Simulation summary

formula  space group  experiment  functional  remark  result
Cu2In2O5  Pna21, orthorhombic  -  HSE06  -  high-frequency relative permittivity 4.38; refractive index (RI) 2.09; birefringence 0.118; normal-incidence reflectivity from ε_∞ 0.125; electronic polarisability 13.6 Å³ per formula unit
monoclinic Rb2MoO4  -  -  r2SCAN  -  high-frequency relative permittivity 2.60; lattice contribution to the static dielectric constant 3.76; refractive index (RI) 1.61; birefringence 0.015; normal-incidence reflectivity from ε_∞ 0.055; electronic polarisability 11.8 Å³ per formula unit
Ba4MgGe2N6  Fddd  -  r2SCAN  -  high-frequency relative permittivity 5.61; lattice contribution to the static dielectric constant 25.1; refractive index (RI) 2.37; birefringence 0.105; normal-incidence reflectivity from ε_∞ 0.165; electronic polarisability 34.8 Å³ per formula unit
Cu2MgSn3S8  R-3m, rhombohedral  -  HSE06  -  high-frequency relative permittivity 7.43; refractive index (RI) 2.73; birefringence 0.143; normal-incidence reflectivity from ε_∞ 0.215; electronic polarisability 46.3 Å³ per formula unit
CaAu2F8  I422  -  r2SCAN  -  high-frequency relative permittivity 2.55; lattice contribution to the static dielectric constant 2.11; refractive index (RI) 1.60; birefringence 0.055; normal-incidence reflectivity from ε_∞ 0.053; electronic polarisability 13.5 Å³ per formula unit
BaNiC2  Amm2, orthorhombic  -  r2SCAN  -  high-frequency relative permittivity 11.4; lattice contribution to the static dielectric constant 6.94; refractive index (RI) 3.38; birefringence 0.834; normal-incidence reflectivity from ε_∞ 0.295; electronic polarisability 11.7 Å³ per formula unit
CdZnS2  I-42d  -  HSE06  -  high-frequency relative permittivity 5.18; refractive index (RI) 2.28; birefringence 0.019; normal-incidence reflectivity from ε_∞ 0.152; electronic polarisability 12.4 Å³ per formula unit
Ba2AgCuTe2F2  P-4m2, tetragonal  -  HSE06  -  high-frequency relative permittivity 5.55; refractive index (RI) 2.36; birefringence 0.351; normal-incidence reflectivity from ε_∞ 0.163; electronic polarisability 27.8 Å³ per formula unit
cubic BN  -  electronic permittivity = 4.5 (cubic, 300 K), refractive index = 2.1 (zincblende, 300 K); BN (hexagonal layered (hBN), P63/mmc): size of the birefringence = 0.9 (single crystal, at 250 nm, optically negative, imaging spectroscopic ellipsometry)  HSE06  -  high-frequency relative permittivity 4.41; refractive index (RI) 2.10; birefringence 0.000; normal-incidence reflectivity from ε_∞ 0.126; electronic polarisability 1.49 Å³ per formula unit
Sr2CuGe2O7  P-421m, tetragonal  -  HSE06  -  high-frequency relative permittivity 3.04; refractive index (RI) 1.74; birefringence 0.050; normal-incidence reflectivity from ε_∞ 0.073; electronic polarisability 17.3 Å³ per formula unit
Ho2CF2  P-3m1, trigonal  -  r2SCAN  -  high-frequency relative permittivity 6.15; lattice contribution to the static dielectric constant 19.9; refractive index (RI) 2.48; birefringence 0.618; normal-incidence reflectivity from ε_∞ 0.181; electronic polarisability 10.8 Å³ per formula unit
SrLa4Si3O13  P63, hexagonal  SrLa4Si3O13 (P63/m): refractive index = 1.764 (single crystal, along c, Nd-doped laser crystal)  r2SCAN  -  high-frequency relative permittivity 3.51; lattice contribution to the static dielectric constant 11.9; refractive index (RI) 1.87; birefringence 0.020; normal-incidence reflectivity from ε_∞ 0.092; electronic polarisability 32.1 Å³ per formula unit
Nb4VO12  P1, triclinic  -  HSE06  -  high-frequency relative permittivity 4.96; refractive index (RI) 2.23; birefringence 0.075; normal-incidence reflectivity from ε_∞ 0.145; electronic polarisability 29.2 Å³ per formula unit
La2MgO4  Cmce, orthorhombic  -  HSE06  -  high-frequency relative permittivity 4.19; refractive index (RI) 2.05; birefringence 0.100; normal-incidence reflectivity from ε_∞ 0.118; electronic polarisability 11.8 Å³ per formula unit
SrAl2Se4  Cccm, orthorhombic  -  HSE06  -  high-frequency relative permittivity 4.95; refractive index (RI) 2.23; birefringence 0.155; normal-incidence reflectivity from ε_∞ 0.144; electronic polarisability 25.2 Å³ per formula unit
MnPd3O6  Cmmm, orthorhombic  -  HSE06  -  high-frequency relative permittivity 10.4; refractive index (RI) 3.23; birefringence 0.144; normal-incidence reflectivity from ε_∞ 0.278; electronic polarisability 20.2 Å³ per formula unit
SrLaAuSeS2  Cmcm, orthorhombic  -  HSE06  -  high-frequency relative permittivity 6.16; refractive index (RI) 2.48; birefringence 0.185; normal-incidence reflectivity from ε_∞ 0.181; electronic polarisability 23.1 Å³ per formula unit
Sr(OH)2·H2O  Pmc21, orthorhombic  -  r2SCAN and r2SCAN+rVV10  -  high-frequency relative permittivity 2.61; lattice contribution to the static dielectric constant 4.42; refractive index (RI) 1.61; birefringence 0.047; normal-incidence reflectivity from ε_∞ 0.055; electronic polarisability 6.11 Å³ per formula unit
Na3NpO4(OH)2·6H2O  C2/c, monoclinic  -  HSE06  -  high-frequency relative permittivity 2.47; refractive index (RI) 1.57; birefringence 0.091; normal-incidence reflectivity from ε_∞ 0.049; electronic polarisability 21.4 Å³ per formula unit
szomolnokite (FeSO4·H2O)  -  refractive index = 1.623 (szomolnokite, at 589 nm)  r2SCAN+U and HSE06  -  high-frequency relative permittivity 2.62; lattice contribution to the static dielectric constant 4.21; refractive index (RI) 1.62; birefringence 0.077; normal-incidence reflectivity from ε_∞ 0.056; electronic polarisability 7.71 Å³ per formula unit
SrAgSbSe3  P21/m  -  r2SCAN and r2SCAN+rVV10  -  high-frequency relative permittivity 9.84; lattice contribution to the static dielectric constant 96.9; refractive index (RI) 3.14; birefringence 0.518; normal-incidence reflectivity from ε_∞ 0.267; electronic polarisability 28.0 Å³ per formula unit
Sr6YSc(BO3)6  R-3, rhombohedral  -  HSE06  -  high-frequency relative permittivity 2.97; refractive index (RI) 1.72; birefringence 0.028; normal-incidence reflectivity from ε_∞ 0.070; electronic polarisability 38.0 Å³ per formula unit
Ba5Al3F19  I4/m, tetragonal  -  r2SCAN  has imaginary modes  high-frequency relative permittivity 2.24; refractive index (RI) 1.50; birefringence 0.005; normal-incidence reflectivity from ε_∞ 0.040; electronic polarisability 27.8 Å³ per formula unit; highest longitudinal-optic (LO) polar mode frequency 701 cm⁻¹
Li3TaO4  C2/m  -  HSE06  -  high-frequency relative permittivity 3.57; refractive index (RI) 1.89; birefringence 0.258; normal-incidence reflectivity from ε_∞ 0.095; electronic polarisability 8.22 Å³ per formula unit